compound; symmetry; method; volume [Å³ per atom]; experiment
AlSiP3; Pnma; DFT (r2SCAN); 17.8; volume = 17.61 Å³/atom (diffraction)